First-principles data

When zirconium tin carbide MAX phase [P63/mmc] is calculated with optB86b-vdW, the elastic stiffness constant C33 is 243 GPa, the elastic stiffness constant C44 is 96.1 GPa and the elastic stiffness constant C66 is 83.4 GPa.
When EuWO4 [I41/a] is calculated with B3LYP, the total (electronic + ionic) dielectric constant is 9.7. As measured, it has a static permittivity of 7.3 (scheelite type, at 450 kHz).
We ran revPBE on rutile FeF2 [P42/mnm] and found that its shear modulus of a randomly oriented polycrystal is 30.0 GPa, its E (polycrystalline average) is 80.5 GPa, its Poisson's ratio (polycrystalline average) is 0.340, its elastic stiffness constant C11 is 104 GPa, its elastic stiffness constant C12 is 73.2 GPa and its elastic stiffness constant C13 is 68.6 GPa. When it is measured, the C11 is 121.1 GPa (298 K), the C12 is 98.72 GPa (1.5 K) and the C13 is 93.04 GPa (1.5 K).
We ran BEEF-vdW on zircon-type terbium orthophosphate and found that its elastic stiffness constant C33 is 343 GPa, its elastic stiffness constant C44 is 68.0 GPa and its elastic stiffness constant C66 is 16.0 GPa.
We ran r2SCAN on lutetium nickel silicide (LuNiSi3) [Cmmm] and found that its cell length a is 3.878 Å, its length of lattice vector b is 20.747 Å and its unit-cell parameter c is 3.883 Å.
When antifluorite diberyllium boride [Fm-3m] is calculated with BEEF-vdW, the formation energy is 0.05 eV per atom. In experiments on it, the formation enthalpy is -16.7 kcal/mol, or -0.241 eV/atom (298 K).
We ran LC-ωPBE on wurtzite zinc(II) sulfide (r2SCAN-optimized structure) and found that its computed smallest direct band-gap energy Eg,dir is 8.35 eV. Measurements on it find a band gap of 3.91 eV (2H, 2 K, gap at Gamma).
When Ni3S4 [Fd-3m] is calculated with PBE+D3 (remark: D3 may have made this false), the cell length a is 9.371 Å. In experiments on it, a = 9.48 Å.
We ran r2SCAN on cubic rubidium hexabromotellurate(IV) and found that its cell length a is 10.874 Å. Experimentally, Rb2TeBr6 (Fm-3m) has a = 10.774 Å (synchrotron powder X-ray diffraction).
When FeO (ferrous oxide) [Fm-3m] is calculated with revPBE+D3, the Fe spin magnetic moment ms is 3.32 μB. Experiment gives it an ordered moment of 4.03 μB (for Fe, for the composition Fe₀.₉₉O, at 8 K, by neutron diffraction, on a powder).
We ran r2SCAN+rVV10 on fcc metallic rhodium and found that its longitudinal sound speed is 6.43 km/s, its shear sound velocity is 3.67 km/s and its characteristic Debye temperature Θ is 506 K. In the lab, it shows a longitudinal speed of sound of 6190 m/s (fcc, 293 K), a transverse speed of sound of 3465 m/s (polycrystal, 293 K) and a Debye temperature of 480 K (low-temperature value).
When potassium indium selenide (KInSe2) [C2/c] is calculated with BEEF-vdW, the computed smallest direct band-gap energy Eg,dir is 1.47 eV. In the lab, KInSe2 (C2/c) shows an optical gap of 2.71 eV (at an unstated temperature, from a Tauc plot of absorption, on a film).
When PrB6 (praseodymium hexaboride) [Pm-3m] is calculated with LAK, the volume per atom is 10.3 Å3/atom. When it is measured, the volume is 10.00 Å³/atom (diffraction).
When CdCs2Ge3S8 [P212121] is calculated with HSE06, the cell length a is 7.536 Å, the length of lattice vector b is 13.592 Å and the unit-cell parameter c is 17.219 Å. Measurements on it find a = 7.419, b = 12.51, c = 17.084 Å (293 K, diffraction, on the paper's own axes).
When MgCu2-type Fe2Zr is calculated with vdW-DF-cx, the Zr spin magnetic moment ms is 0.34 μB and the Fe spin magnetic moment ms is 1.79 μB. Experimentally, it has an ordered moment of 0.32 μB (for Zr, opposite to the moments of iron, at 4.2 K, by polarised neutron diffraction, on a single crystal) and an ordered moment of 2.11 μB (single crystal, for Fe, 4.2 K, polarized and unpolarized neutron diffraction).
When barium tin sulfide (BaSnS2) [P21/c] (at the r2SCAN+rVV10 geometry) is calculated with an optimally tuned hybrid with spin-orbit coupling, the computed E_gap is 2.74 eV. When it is measured, the band gap is 2.4 eV (monoclinic).
We ran HSE06 on monoclinic NaSbS2 [C2/c] and found that its volume per atom is 24.6 Å3/atom. In experiments on NaSbS2 (P-1), the volume is 23.95 Å³/atom (diffraction).
We ran PBE+D3 on La3LuSe6 [Pnnm] and found that its cell length a is 14.579 Å, its length of lattice vector b is 17.526 Å and its unit-cell parameter c is 4.142 Å. Experimentally, it has a = 14.62, b = 17.574, c = 4.154 Å (single crystal, 193 K, single-crystal X-ray diffraction, on the paper's own axes).
When Sr(N3)2 (strontium diazide) [Fddd] is calculated with revPBE+D3, the ε∞ is 2.89.
When LaCu2 intermetallic [P6/mmm] is calculated with PBEsol, the cell length a is 4.268 Å and the unit-cell parameter c is 3.768 Å. As measured, LaCu2 (P6/mmm) has a = 4.346, c = 3.82 Å (300 K, powder X-ray diffraction).
We ran rev-vdW-DF2 on YB6 (yttrium hexaboride) [Pm-3m] and found that its cell length a is 4.087 Å. Measurements on it find a = 4.07 Å (D2_1 (CaB6 type)).
When rock-salt KBr [Fm-3m] is calculated with LAK, the longitudinal sound speed is 3.40 km/s, the shear sound velocity is 1.86 km/s and the characteristic Debye temperature Θ is 179 K. As measured, it has a longitudinal speed of sound of 3.075 km/s (isotropic speed), a transverse speed of sound of 1.685 km/s (NaCl structure, polycrystal, derived from elastic constants and density, VRH average) and a Debye temperature of 170 K (NaCl type, from elastic constants).
We ran HSE06+D3 on D024 Pd3Hf and found that its volume per atom is 15.1 Å3/atom. In experiments on it, the volume is 15.57 Å³/atom (diffraction).
When Na2In2GeSe6 [Cc] is calculated with r2SCAN+D4, the volume per atom is 28.7 Å3/atom. Experiment gives it a volume of 28.33 Å³/atom (293 K, diffraction).